First-principles data

## Ba3MgTe4 (Pnma, orthorhombic)
DFT-r2SCAN results
V/N: 41.3 Å^3/atom

## V6Fe3B (Cmcm, orthorhombic)
DFT-r2SCAN results
V/N: 12.1 Å^3/atom

## CuNi4O5 (I4/mmm, tetragonal)
r²SCAN+U results
V/N: 9.2 Å^3/atom

## Mg2Ga2O5 (Pmma, orthorhombic)
DFT-r2SCAN results
V/N: 9.9 Å^3/atom

## B4O5S (P1, triclinic)
r²SCAN+rVV10 results
V/N: 12.8 Å^3/atom

## GaRuO3 (P2/c, monoclinic)
DFT-r2SCAN results
V/N: 10.1 Å^3/atom

## BaNiTe3 (Cmcm, orthorhombic)
DFT-r2SCAN results
V/N: 28.7 Å^3/atom

## LaBiSnS5 (Pmc21, orthorhombic)
r²SCAN+rVV10 results
V/N: 22.5 Å^3/atom

## Ca2C3 (C2/m, monoclinic)
DFT-r2SCAN results
V/N: 14.6 Å^3/atom

## ordered Sn0.6Ge0.4 (P-3, trigonal)
DFT-r2SCAN results
V/N: 30.2 Å^3/atom

## Mg2Cr3VTe8 (R-3m, rhombohedral)
r²SCAN+rVV10 results
V/N: 27.8 Å^3/atom

## PbMnO(BO3) (Pnma, orthorhombic)
r²SCAN+U+rVV10 results
V/N: 12.2 Å^3/atom
observed: volume = 12.30 Å³/atom (299 K, diffraction)